DFT results

- Zr2InN (space group P63/mmc): r2SCAN principal component of the electric field gradient at the zirconium site 3.05 ×10²¹ V/m², EFG asymmetry parameter η at the Zr site 0.00, Zr quadrupolar coupling magnitude 13.0 MHz, Zr NQR frequency ν_NQR (highest line) 3.90 MHz, principal component of the electric field gradient at the indium site -24.3 ×10²¹ V/m², EFG asymmetry parameter η at the In site 0.00
- tin phosphide SnP7 (space group P21/c, no. 14): r2SCAN volume 22 Å³/atom
- Sr-Ni-Sn compound SrNiSn3 (space group Cmmm, no. 65): r2SCAN average Sr Bader charge 1.36 e, average Ni Bader charge -0.57 e, average Sn Bader charge -0.27 e
- tantalum aluminum nitride Ta3AlN (space group Cmcm, no. 63): r2SCAN optical dielectric constant (real part, 633 nm) 1.9, optical dielectric constant (imaginary part, 633 nm) 25
- Fe-Co-Pt compound Fe3Co2Pt3 (space group Immm, no. 71): r2SCAN magnitude of ms(Co) with SOC 1.98 μB, magnitude of ms(Pt) with SOC 0.40 μB, total spin magnetic moment with spin-orbit coupling 14.12 μB per formula unit
- barium copper ruthenium oxide Ba10CuRu4O20 (space group I4/m, no. 87): r2SCAN+U number of 2p electrons per oxygen atom in filled states 5.1, DOS-weighted average of E − E_VBM over occupied O 2p states -3.38 eV
- La-Pt-Au-Sn compound La2Pt4AuSn3 (space group P-4m2, no. 115): r2SCAN DOS at EF 0.49 per eV per atom
- BeSb2F12 (space group P1): r2SCAN+rVV10 volume 12 Å³/atom
- ScHf2NiCu2Al3 (space group Amm2): r2SCAN Cu–Al nearest-neighbor distance 2.48 Å, Ni–Al nearest-neighbor distance 2.52 Å, Hf–Ni nearest-neighbor distance 2.65 Å, Sc–Ni nearest-neighbor distance 2.69 Å
- BaSrF2 (space group R-3m): r2SCAN ε2 at 0.5 eV excluding the intraband (Drude) term 30, ε2 at 0.75 eV excluding the intraband (Drude) term 13, ε2 at 1 eV excluding the intraband (Drude) term 7.3, ε2 at 1.25 eV excluding the intraband (Drude) term 6.9, ε2 at 1.5 eV excluding the intraband (Drude) term 5.2, ε2 at 2 eV excluding the intraband (Drude) term 3.4
- platinum chromium sulfide Pt2CrS6 (space group C2/m, no. 12): r2SCAN+rVV10 number of 5d electrons per platinum atom in filled states 8.2, occupied Pt 5d band center relative to the Fermi level -4.09 eV, number of 3d electrons per chromium atom in filled states 4.7, occupied Cr 3d band center relative to the Fermi level -1.97 eV, number of 3p electrons per sulfur atom in filled states 4.4, occupied S 3p band center relative to the Fermi level -3.10 eV
- GeV4S8 (space group I-4m2, no. 119): r2SCAN shifted to the HSE06 gap coefficient of direct absorption for 589 nm light 10 per μm, η_max of an ideal 0.5 μm thick solar cell (direct transitions only) 27.7 %
- Ti3V3Ir2 (space group Pmm2): r2SCAN volume 14 Å³/atom
- Cr-Co-Ir compound Cr2Co3Ir3 (space group Pm, no. 6): r2SCAN closest Co–Co contact distance 2.55 Å, Co–Ir nearest-neighbor distance 2.56 Å, Cr–Ir nearest-neighbor distance 2.58 Å
- Sr-Pd-Au-Al compound Sr2PdAuAl4 (space group Amm2, no. 38): r2SCAN bulk modulus B 57 GPa
- CsK(ClO4)2 (space group R-3m, no. 166): r2SCAN bulk-to-shear modulus ratio 2.63, longitudinal sound velocity 2.87 km/s, transverse wave speed cT 1.44 km/s, average sound speed v_avg 1.62 km/s, characteristic Debye temperature Θ 187 K, minimum lattice thermal conductivity 0.48 W/(m K)
- Nb2Se3 (space group C2/m): r2SCAN (remark: metallic, and in good metals electrons carry most of the heat) bulk-to-shear modulus ratio 1.62, longitudinal sound velocity 4.20 km/s, transverse wave speed cT 2.45 km/s, average sound speed v_avg 2.71 km/s, characteristic Debye temperature Θ 294 K, minimum lattice thermal conductivity 0.67 W/(m K); vs measured: Nb2Se3 (monoclinic, Mo2S3 type, P21/m): Debye temperature = 223 K (single crystal, calorimetric, relaxation calorimetry)
- niobium vanadium phosphide Nb2V3P2 (space group C2/m, no. 12): r2SCAN elastic stiffness constant C46 3.3 GPa
- C3H8AgN5O2 (space group P21): r2SCAN+rVV10 electron effective mass at 2° from the a axis 4.3 m0
- francium barium cobalt fluoride FrBa2Co2F9 (space group R3m, no. 160): r2SCAN+U density-of-states mass of conduction electrons 24 m0, effective conduction band density of states (300 K) 2.9e+21 cm⁻³, separation between the lowest conduction band and the next one of the same spin 0.88 eV, separation between Ec↑ and Ec↓ 0.01 eV, mh* 47 m0, valence band DOS mass 31 m0
- Ti-Mo-Au-Al compound TiMoAuAl (space group Pmmm, no. 47): r2SCAN reflectance at 450 nm 52 %, reflectance at 550 nm 50 %, reflectance at 633 nm 53 %, reflectance at 650 nm 55 %
- Ca4Rh2Zn3 (space group C2/m): r2SCAN optical dielectric constant (real part, 633 nm) -5.1, optical dielectric constant (imaginary part, 633 nm) 11
- palladium tin selenide PdSn4Se3 (space group Pm, no. 6): r2SCAN+rVV10 ε2 at 0.5 eV excluding the intraband (Drude) term 12, ε2 at 0.75 eV excluding the intraband (Drude) term 12, ε2 at 1 eV excluding the intraband (Drude) term 12, ε2 at 1.25 eV excluding the intraband (Drude) term 15, ε2 at 1.5 eV excluding the intraband (Drude) term 20, ε2 at 2 eV excluding the intraband (Drude) term 27
- magnesium cobalt germanide MgCo6Ge6 (space group P6/mmm, no. 191): r2SCAN elastic stiffness constant C11 306 GPa, elastic stiffness constant C12 97.5 GPa, elastic stiffness constant C13 88.9 GPa, elastic stiffness constant C33 436 GPa, elastic stiffness constant C44 80.7 GPa